Calculated properties

Experimentally, Cu3PSe4 (Pmn21) has an optical gap of 1.4 eV (at room temperature, by diffuse reflectance, on a powder). MGGAC gives Cu₃PSe₄ (copper selenophosphate) (P4̄3m, No. 215) a calculated Eg of 0.00 eV.

optB88-vdW predicts that Ba4SiGeO8 (Pmn21) (at 16 GPa) has a calculated Eg of 5.23 eV.

PBEsol+DMFT predicts that Cs₂AlVTe₄ (C2, No. 5) has a calculated Eg of 0.54 eV.

In experiments on As2SSe2 (amorphous), the optical gap is 1.62 eV (298 K, photon energy where absorption coefficient is about 8 cm-1, optical transmission). GW (G0W0@r2SCAN) predicts that As₂SSe₂ (C2/m, No. 12) has a calculated Eg of 1.09 eV.

HSE06@PBE predicts that K2NaAlF6 (Fm-3m) has a calculated Eg of 9.52 eV.

HSEsol predicts that Ti₄NbMo₃N₄ (I4mm, No. 107) has a calculated Eg of 0.00 eV.

HISS gives KNa₂Au₃SbP (R3m, No. 160) a calculated Eg of 0.86 eV.

mTASK predicts that PdSeO₄ (palladium selenate) (C2/c, No. 15) (under uniaxial strain of +2.4% in the [100] direction) has a calculated Eg of 2.11 eV.

HSE06 gives LaAuF₆ (Fm3̄m, No. 225) a calculated Eg of 0.00 eV.

HSE06 gives NaLaTe2 (R-3m) a calculated Eg of 2.09 eV.

When Ga0.5In0.5As (alloy, F-43m) is measured, the band gap is 0.72 eV (polycrystal, 300 K, direct, n = 5e16 to 2.5e18 cm-3, photoconductivity). HSE06 predicts that InGaAs2 (R3m) has a calculated Eg of 0.45 eV.

HSE06 gives SrCdSn₂O₆ (R3, No. 146) a calculated Eg of 3.23 eV.

LDA gives ordered ZrS₁.₅Se₀.₅ (C2/m, No. 12) a calculated Eg of 0.50 eV.

HSE12s gives rhombohedral KNbO3 (R3m) (-1% biaxial strain in the (11-20) plane) a calculated Eg of 3.68 eV.

As measured, unstrained YAl2 (Fd-3m) has a band gap of 0 eV (a metal, no gap). HSE06 gives YAl2 (P6/mmm) (+2% biaxial strain in the (0001) plane, other dimensions held) a calculated Eg of 0.00 eV.

PBEsol+SOC predicts that Ni₂CuZn (C2/m, No. 12) has a calculated Eg of 0.00 eV.

HSE06 predicts that ScIn₃GaN₅ (R3m, No. 160) (-2.25% biaxial strain in (0001), no Poisson relaxation) has a calculated Eg of 1.57 eV.

HSE06 gives HfRh2Zn (Pmmm) (on the lattice of TaRh2Zn) a calculated Eg of 0.00 eV.

Experimentally, unstrained CuYTe2 (low-temperature trigonal, P-3m1) has a band gap of 0.6 eV (ceramic). LDA predicts that CuYTe2 (R3m) (on the lattice of CuInTe2) has a calculated Eg of 0.23 eV.

HSE12 predicts that MgBeSbH (P3m1) has a calculated Eg of 0.00 eV.

MS2 predicts that Cd₂Y (Fd3̄m, No. 227) has a calculated Eg of 0.00 eV.

HSEsol predicts that HfPt4 (I4/m) (on the lattice of VPt4) has a calculated Eg of 0.00 eV.

PBEsol gives BaMgAsH (P3m1) a calculated Eg of 1.40 eV.

DSH gives alpha-magnesium sesquicarbide (under biaxial strain of -2.4% in the (001) plane) a calculated Eg of 3.27 eV.

HSE06+D3(BJ) gives Hf₂ZrPtSe₇Te (Pm, No. 6) a calculated Eg of 0.32 eV.

DD-RSH-CAM gives Li₂H₄O₂BrI (Pmm2, No. 25) (under uniaxial strain of -0.5% in the [001] direction) a calculated Eg of 6.52 eV.

r²SCAN gives antifluorite lithium telluride (under biaxial strain of -1% in the (001) plane) a calculated Eg of 2.89 eV.

HSE06 predicts that LaAgAl6 (P4/mmm) has a calculated Eg of 0.00 eV.

HISS+SOC gives Mg₂ZrO₄ (Imma, No. 74) a calculated Eg of 6.37 eV.

WC predicts that MgCdRh₂Ge (Cm, No. 8) has a calculated Eg of 0.00 eV.

HISS+SOC gives KRbCdSnCl₆ (R3, No. 146) a calculated Eg of 3.48 eV.

LDA predicts that LaBiAl₂O₆ (R3, No. 146) (under biaxial strain of +1% in the (0001) plane) has a calculated Eg of 2.88 eV.